{"compound": "BaSiP₂", "space_group": "#15", "method": "r2SCANh", "average volume per atom [Å³/atom]": 25}
{"compound": "PbBiO2(IO3)", "space_group": "Aem2", "method": "r2SCAN+rVV10", "average volume per atom [Å³/atom]": 18}
{"compound": "Al₂TiHf", "space_group": "#139", "method": "r2SCAN meta-GGA", "average volume per atom [Å³/atom]": 17}
{"compound": "IrOs₂P₆", "space_group": "#58", "method": "r2SCAN meta-GGA", "average volume per atom [Å³/atom]": 15}
{"compound": "K12Hg2AsTe5", "space_group": "R-3m", "method": "r2SCAN+rVV10", "average volume per atom [Å³/atom]": 40}
{"compound": "MoTe₂O₇", "space_group": "#14", "experiment": "volume = 14.65 Å³/atom (diffraction)", "method": "r2SCAN+rVV10", "average volume per atom [Å³/atom]": 14}
{"compound": "KNaBa4C12H7", "space_group": "P3m1", "method": "r2SCAN meta-GGA", "average volume per atom [Å³/atom]": 15}
{"compound": "Sc₂YGe₆SbTe₁₂", "space_group": "#12", "method": "r2SCAN meta-GGA", "average volume per atom [Å³/atom]": 30}
{"compound": "Bi₂Li₅K₃", "space_group": "#164", "method": "DFT (PBEsol)", "average volume per atom [Å³/atom]": 34}
{"compound": "TaSiAs", "space_group": "#129", "experiment": "volume = 16.03 Å³/atom (diffraction)", "method": "r2SCAN meta-GGA", "average volume per atom [Å³/atom]": 16}
{"compound": "Be₂AuCu₂", "space_group": "#139", "method": "r2SCAN meta-GGA", "average volume per atom [Å³/atom]": 11}
{"compound": "GaZr₂", "space_group": "#194", "experiment": "GaZr2 (I4/mcm): volume = 20.39 Å³/atom (diffraction)", "method": "r2SCAN meta-GGA", "average volume per atom [Å³/atom]": 20}
{"compound": "CuTmO₂", "space_group": "#166", "method": "r2SCAN meta-GGA", "average volume per atom [Å³/atom]": 15}
{"compound": "aluminum oxyhydroxide", "space_group": "#11", "experiment": "AlO(OH) (Pnma): volume = 7.37 Å³/atom (diffraction)", "method": "r2SCAN+rVV10", "average volume per atom [Å³/atom]": 8}
{"compound": "GaInMnS₄", "space_group": "#156", "method": "r2SCAN+U+rVV10", "average volume per atom [Å³/atom]": 22}
{"compound": "BeZn₃Se₄", "space_group": "#215", "method": "r2SCAN meta-GGA", "average volume per atom [Å³/atom]": 21}
{"compound": "Rb₄SO₄Te", "space_group": "#26", "method": "HSE06 hybrid DFT", "average volume per atom [Å³/atom]": 26}
{"compound": "RuPdO₄", "space_group": "#10", "method": "r2SCAN meta-GGA", "average volume per atom [Å³/atom]": 11}
{"compound": "LaCa₄O₄N", "space_group": "#87", "method": "HSE06 hybrid DFT", "average volume per atom [Å³/atom]": 15}
{"compound": "InGaS2", "space_group": "Cmc21", "method": "r2SCAN+rVV10", "average volume per atom [Å³/atom]": 24}
{"compound": "InW₈V", "space_group": "#129", "method": "r2SCAN meta-GGA", "average volume per atom [Å³/atom]": 17}
{"compound": "Sr₈Ti₇O₂₄", "space_group": "#41", "method": "r2SCAN+U", "average volume per atom [Å³/atom]": 12}
{"compound": "Ni₆As₅Te₃", "space_group": "#164", "method": "r2SCAN meta-GGA", "average volume per atom [Å³/atom]": 18}
{"compound": "Co₇Ti₄Si₄", "space_group": "#115", "method": "r2SCAN meta-GGA", "average volume per atom [Å³/atom]": 12}
{"compound": "GdTiTaO6", "space_group": "Pna21", "method": "r2SCAN meta-GGA", "average volume per atom [Å³/atom]": 12}
{"compound": "potassium trivanadate", "space_group": "#11", "method": "r2SCAN+rVV10", "average volume per atom [Å³/atom]": 13}
{"compound": "Cu₂AgSbTe₄", "space_group": "#121", "method": "r2SCAN+rVV10", "average volume per atom [Å³/atom]": 29}
{"compound": "NiLu₂Sb₂", "space_group": "#122", "method": "r2SCAN+rVV10", "average volume per atom [Å³/atom]": 23}
{"compound": "CsAu3Ga4", "space_group": "P4/mmm", "method": "r2SCAN+rVV10", "average volume per atom [Å³/atom]": 24}
{"compound": "Rh₆Fe₇", "space_group": "#148", "method": "r2SCAN meta-GGA", "average volume per atom [Å³/atom]": 13}
{"compound": "Lu₂NaRbO₄", "space_group": "#187", "method": "r2SCAN meta-GGA", "average volume per atom [Å³/atom]": 15}
{"compound": "Sr2ThSi4O12", "space_group": "P4/nbm", "method": "DFT (PBEsol)", "average volume per atom [Å³/atom]": 14}